* Ta2RuAg (I4/mmm): PET-OMAD-S (machine-learned potential) energy of formation 0.1 eV/atom
* AlB2N2P (P3m1, No. 156): PBEsol elastic constant C44 83.97 GPa, Poisson's ratio (Hill average) 0.282, longitudinal speed of sound in a polycrystal 10.42 km/s, transverse speed of sound in a polycrystal 5.743 km/s, elastic Debye temperature 899.5 K
* KTaO3 (Pm-3m), +2% biaxial strain in the (001) plane: HSE06@PBE calculated band gap 3.8 eV; vs experimental value: unstrained KTaO3 (perovskite, Pm-3m): band gap 3.6 eV
* Ta2Mo3 (R-3m, No. 166): EAM (force field) elastic constant C44 93.62 GPa, Poisson's ratio (Hill average) 0.314, longitudinal speed of sound in a polycrystal 5.260 km/s, transverse speed of sound in a polycrystal 2.739 km/s, elastic Debye temperature 358.4 K
* Ba2CuO2Br (R-3m, No. 166), on the lattice of Ba2CuO2Cl: HSE06 calculated band gap 3.8 eV
* TiRuCN (P3m1, No. 156): PBEsol resistivity times mean free path, ρλ (in the basal plane) 10.13 10⁻¹⁶ Ω m², resistivity times mean free path, ρλ (along c) 103.1 10⁻¹⁶ Ω m²
* InGaP2 (P3m1, No. 156), +3.6% uniaxial strain along [0001]: GW (G₀W₀@PBE) calculated smallest direct gap 1.136 eV; vs experimental value: unstrained Ga0.5In0.5P (alloy, F-43m): band gap 1.92 eV (298 K, totally disordered alloy, near 1:1 Ga:In)
* face-centered tetragonal indium, +1% biaxial strain in the (001) plane: PBEsol resistivity from phonons at 300 K (in the basal plane) 8.237 μΩ cm, resistivity from phonons at 300 K (along c) 8.671 μΩ cm, electron-phonon coupling constant λ 0.991, electrons' mean free path at 300 K 8.751 nm; vs experimental value: unstrained In (I4/mmm): resistivity 8.33 μΩ cm (in the basal plane, 298 K), electron–phonon coupling constant 0.69 (by McMillan's formula, inverted McMillan formula from Tc and the Debye temperature); unstrained In (tetragonal, I4/mmm): resistivity 8 μΩ cm (single crystal, along c, 298 K)
* antiperovskite Na3OCl, +1% biaxial strain in the (001) plane: optB86b-vdW energy relative to the unstrained cell 0.840 meV/atom, mean in-plane stress, positive in tension 0.823 GPa
* PtAg2 (P-3m1, No. 164): PBEsol phonon-limited resistivity at 300 K 3 μΩ cm
* wurtzite BP (P63mc), +2% biaxial strain in the (0001) plane: r²SCAN+D3(BJ) calculated band gap 1.3 eV; vs experimental value: unstrained BP (phase not stated): band gap 2.1 eV (approximate value)
* K2Mg2SbP (Imma, No. 74): PBEsol density 2.741 g/cm³, mean distance to the nearest neighbour 2.953 Å, lattice constant a 6.493 Å, lattice constant b 6.574 Å, lattice constant c 15.87 Å, mean distance from Sb to its 4 nearest neighbours 2.906 Å
* rutile tin dioxide, -0.75% biaxial strain in the (001) plane: TPSS volume 12 Å³/atom; vs experimental value: unstrained SnO2 (P42/mnm): volume 11.91 Å³/atom (diffraction)
* NbMo (P21/m, No. 11): RPBE density of states within about 0.2 eV of the Fermi level 0.627 states/eV per atom, mean Fermi velocity 6.477 10⁵ m/s
* tetragonal yttrium dicarbide: PET-OMat-S (machine-learned potential) volume 14 Å³/atom; vs experimental value: volume 13.95 Å³/atom (diffraction)
* GeSiC2 (P-6m2, No. 187), -1% uniaxial strain along [1-100]: PBE+D3(BJ) lattice constant a 3.140 Å, lattice constant c 6.670 Å, density 3.611 g/cm³, mean distance to the nearest neighbour 1.815 Å, shortest distance from Ge to its first shell of neighbours 1.816 Å, longest distance from Ge to its first shell of neighbours 1.821 Å